{"formula": "tetragonal PtCo3Al4", "sg": "P4/mmm", "xc": "DFT-LDA", "density of electronic states g(E) within roughly 0.2 eV on either side of the Fermi level [states/eV per atom]": 0.324}
{"formula": "tetragonal Ti3FeAl4", "sg": "P4/mmm", "case": "on the lattice of Mn3FeAl4", "xc": "GGA-PBEsol", "density of electronic states g(E) within roughly 0.2 eV on either side of the Fermi level [states/eV per atom]": 0.838}
{"formula": "hexagonal Mn5Fe", "sg": "P-62m", "case": "+3.38% shear strain between [11-20] and [1-100]", "xc": "DFT-LDA", "density of electronic states g(E) within roughly 0.2 eV on either side of the Fermi level [states/eV per atom]": 1.248}
{"formula": "NiAuSn", "sg": "I4/mmm", "case": "+1.5% uniaxial strain along [100], other dimensions held", "xc": "r²SCAN", "density of electronic states g(E) within roughly 0.2 eV on either side of the Fermi level [states/eV per atom]": 0.654, "ΔE vs. the undeformed cell [meV per atom]": 2.015, "uniaxial tensile stress (negative in compression) [GPa]": 2.331}
{"formula": "CoNi", "sg": "Pm-3m", "xc": "HISS", "density of electronic states g(E) within roughly 0.2 eV on either side of the Fermi level [states/eV per atom]": 0.607, "spin polarisation in the vicinity of the Fermi level [%]": -66.65, "maximum site-projected spin moment [μ_B]": 2.130, "experimental value": "CoNi (alloy, Fm-3m): ordered moment 1.8 μB (for Co, neutron diffuse scattering)"}
{"formula": "cubic MgLiCuZn", "sg": "F-43m", "xc": "DFT-LDA", "density of electronic states g(E) within roughly 0.2 eV on either side of the Fermi level [states/eV per atom]": 0.298, "mean Fermi velocity ⟨vF⟩ [10⁵ m/s]": 10.91}
{"formula": "orthorhombic Ta2WSi6", "sg": "C222", "xc": "GGA-PBEsol", "density of electronic states g(E) within roughly 0.2 eV on either side of the Fermi level [states/eV per atom]": 0.295}
{"formula": "monoclinic PdAuZn", "sg": "Cm", "case": "-2.25% biaxial strain in the (001) plane, other dimensions held", "xc": "GGA-PBEsol", "density of electronic states g(E) within roughly 0.2 eV on either side of the Fermi level [states/eV per atom]": 0.212, "ΔE vs. the undeformed cell [meV per atom]": 19.00, "average of the two in-plane principal stresses (tension taken as positive) [GPa]": -9.656}
{"formula": "orthorhombic Sn2Ge5C", "sg": "Cmm2", "xc": "DFT-LDA", "density of electronic states g(E) within roughly 0.2 eV on either side of the Fermi level [states/eV per atom]": 0.094}
{"formula": "AlB2-type CaSi2", "case": "at 2.5 GPa", "xc": "DFT-LDA", "density of electronic states g(E) within roughly 0.2 eV on either side of the Fermi level [states/eV per atom]": 0.479, "mean Fermi velocity ⟨vF⟩ [10⁵ m/s]": 6.423}
{"formula": "tetragonal RhPd3Zn4", "sg": "P4/mmm", "xc": "GGA-PBEsol", "density of electronic states g(E) within roughly 0.2 eV on either side of the Fermi level [states/eV per atom]": 0.233}
{"formula": "TaW2Mo5", "sg": "I4/mmm", "xc": "DFT-LDA", "density of electronic states g(E) within roughly 0.2 eV on either side of the Fermi level [states/eV per atom]": 0.500}